DFT results

| Compound | Space group | System | Functional | Result | expt. |
|---|---|---|---|---|---|
| 27R-SiC | #160 | -0.5% biaxial strain in the (0001) plane | PBEsol | lattice constant a 3.065 Å; lattice constant c 68.11 Å; density 3.245 g/cm³; mean distance to the nearest neighbour 1.879 Å; shortest distance from Si to its first shell of neighbours 1.878 Å; longest distance from Si to its first shell of neighbours 1.894 Å | unstrained SiC (27R, R3m): a = 3.073, c = 67.86 Å, density = 3.21 g/cm³ |
| tetragonal In₂FeF₄ | #139 | - | r2SCAN | lattice constant a 4.048 Å; lattice constant c 14.28 Å; density 5.130 g/cm³; mean distance to the nearest neighbour 2.277 Å | - |
| tetragonal AlNbO₄ | #115 | at 2 GPa | PBE | lattice constant a 3.392 Å; lattice constant c 5.176 Å; density 5.126 g/cm³; mean distance to the nearest neighbour 1.905 Å; shortest distance from Al to its first shell of neighbours 1.906 Å; longest distance from Al to its first shell of neighbours 1.906 Å | - |
| ScGaAl2N4 | Pm | - | PBE | lattice constant a 5.200 Å; lattice constant b 3.244 Å; lattice constant c 5.634 Å; density 3.925 g/cm³; mean distance to the nearest neighbour 1.931 Å; β of the conventional cell 90.17 ° | - |
| orthorhombic IrGe | #62 | - | r2SCAN | lattice constant a 5.570 Å; lattice constant b 3.594 Å; lattice constant c 6.268 Å; density 14.02 g/cm³; mean distance to the nearest neighbour 2.484 Å; shortest distance from Ir to its first shell of neighbours 2.484 Å | a = 5.6, b = 3.494, c = 6.287 Å (295 K, powder X-ray diffraction, on the paper's own axes) |
| tetragonal CuFeTaO₄ | #95 | - | PBE+U | lattice constant a 6.165 Å; lattice constant c 9.115 Å | - |
| HfNb5CN5 | P3m1 | at 8 GPa | r2SCAN | lattice constant a 3.120 Å; lattice constant c 15.25 Å; density 9.368 g/cm³; mean distance to the nearest neighbour 2.184 Å; shortest distance from Hf to its first shell of neighbours 2.182 Å; longest distance from Hf to its first shell of neighbours 2.207 Å | - |
| tetragonal ZrPbS | #129 | at 1 GPa | PBEsol | lattice constant a 3.956 Å; lattice constant c 8.107 Å; density 8.649 g/cm³; mean distance to the nearest neighbour 2.658 Å; shortest distance from Zr to its first shell of neighbours 2.588 Å; longest distance from Zr to its first shell of neighbours 3.149 Å | - |
| hexagonal NbWTe₄ | #187 | -2% biaxial strain in the (0001) plane | rev-vdW-DF2 | lattice constant a 3.529 Å; lattice constant c 14.10 Å; density 8.597 g/cm³; mean distance to the nearest neighbour 2.760 Å; shortest distance from W to its first shell of neighbours 2.736 Å; longest distance from W to its first shell of neighbours 2.736 Å | - |
| monoclinic TaMo₃N₄ | #10 | +2.25% uniaxial strain along [001] | r2SCAN | lattice constant a 4.922 Å; lattice constant b 2.868 Å; lattice constant c 5.848 Å; density 10.56 g/cm³; mean distance to the nearest neighbour 2.198 Å; shortest distance from Ta to its first shell of neighbours 2.201 Å | - |
| ZnTeO4 | F-43m | - | PBEsol | lattice constant a 8.576 Å; density 2.706 g/cm³; mean distance to the nearest neighbour 1.829 Å | - |
| CoNiGeSi | Pmc21 | -1.5% uniaxial strain along [100] | PBE | lattice constant a 3.223 Å; lattice constant b 5.930 Å; lattice constant c 5.324 Å; density 7.125 g/cm³; mean distance to the nearest neighbour 2.310 Å; shortest distance from Ni to its first shell of neighbours 2.296 Å | - |
| rhombohedral Hf₂CN | #166 | -0.75% uniaxial strain along [0001] | PBEsol | lattice constant a 3.228 Å; lattice constant c 31.24 Å; density 13.53 g/cm³; mean distance to the nearest neighbour 2.252 Å; shortest distance from N to its first shell of neighbours 2.245 Å; longest distance from N to its first shell of neighbours 2.307 Å | - |
| monoclinic W₂Mo₂S₃Te₅ | #6 | +0.75% uniaxial strain along [100] | r²SCAN+D3(BJ) | lattice constant a 5.878 Å; lattice constant b 3.384 Å; lattice constant c 13.95 Å; density 7.745 g/cm³; mean distance to the nearest neighbour 2.538 Å; shortest distance from W to its first shell of neighbours 2.394 Å | - |
| gamma-TiH | #131 | at 5 GPa | LDA | lattice constant a 2.842 Å; lattice constant c 4.511 Å; density 4.454 g/cm³; mean distance to the nearest neighbour 1.814 Å; shortest distance from Ti to its first shell of neighbours 1.814 Å; longest distance from Ti to its first shell of neighbours 1.814 Å | - |
| Ga3B2As4Sb | R3m | +2% biaxial strain in the (0001) plane | PBE | lattice constant a 3.948 Å; lattice constant c 47.78 Å; density 5.037 g/cm³; mean distance to the nearest neighbour 2.304 Å; shortest distance from B to its first shell of neighbours 2.078 Å; longest distance from B to its first shell of neighbours 2.364 Å | - |
| trigonal Al₃PAs₂ | #156 | +1.5% biaxial strain in the (0001) plane | PBEsol | lattice constant a 4.026 Å; lattice constant c 9.641 Å; density 3.212 g/cm³; mean distance to the nearest neighbour 2.426 Å; shortest distance from P to its first shell of neighbours 2.373 Å; longest distance from P to its first shell of neighbours 2.431 Å | - |
| HfSnS2Se2 | P3m1 | -3.6% biaxial strain in the (0001) plane | PBE+D3(BJ) | lattice constant a 3.570 Å; lattice constant c 12.10 Å; density 6.454 g/cm³; mean distance to the nearest neighbour 2.578 Å; shortest distance from S to its first shell of neighbours 2.520 Å; longest distance from S to its first shell of neighbours 2.558 Å | - |
| monoclinic ordered Zr₀.₂₅Ti₀.₇₅Si | #6 | -3% uniaxial strain along [010] | PBE | lattice constant a 5.122 Å; lattice constant b 3.578 Å; lattice constant c 6.771 Å; density 4.645 g/cm³; mean distance to the nearest neighbour 2.497 Å; shortest distance from Ti to its first shell of neighbours 2.552 Å | - |
| tetragonal NbSiC₂ | #115 | - | PBE | lattice constant a 3.216 Å; lattice constant c 4.824 Å; density 4.825 g/cm³; mean distance to the nearest neighbour 1.975 Å | - |
| GeS | R3m | -1.5% biaxial strain in the (0001) plane | PBEsol | lattice constant a 3.702 Å; density 4.598 g/cm³; mean distance to the nearest neighbour 2.542 Å; shortest distance from S to its first shell of neighbours 2.542 Å; strain normal to the (0001) plane 1.665 % | unstrained GeS (amorphous): density = 3.31 g/cm³ (freshly precipitated powder) |
| trigonal GaAl₂PAs₂ | #156 | - | PBEsol | lattice constant a 3.961 Å; lattice constant c 9.708 Å; density 3.834 g/cm³; mean distance to the nearest neighbour 2.407 Å; shortest distance from P to its first shell of neighbours 2.363 Å; longest distance from P to its first shell of neighbours 2.402 Å | - |
| trigonal Ge₃N₄ | #159 | - | PBE | lattice constant a 8.297 Å; lattice constant c 6.001 Å; density 5.086 g/cm³; mean distance to the nearest neighbour 1.850 Å; shortest distance from N to its first shell of neighbours 1.843 Å; longest distance from N to its first shell of neighbours 1.867 Å | a = 8.202, c = 5.941 Å (powder), density = 5.25 g/cm³ (α) |
| BiMn2ScO6 | R3 | - | PBE | lattice constant a 5.396 Å; lattice constant c 14.18 Å; density 6.406 g/cm³; mean distance to the nearest neighbour 2.048 Å; shortest distance from Bi to its first shell of neighbours 2.368 Å; longest distance from Bi to its first shell of neighbours 2.417 Å | - |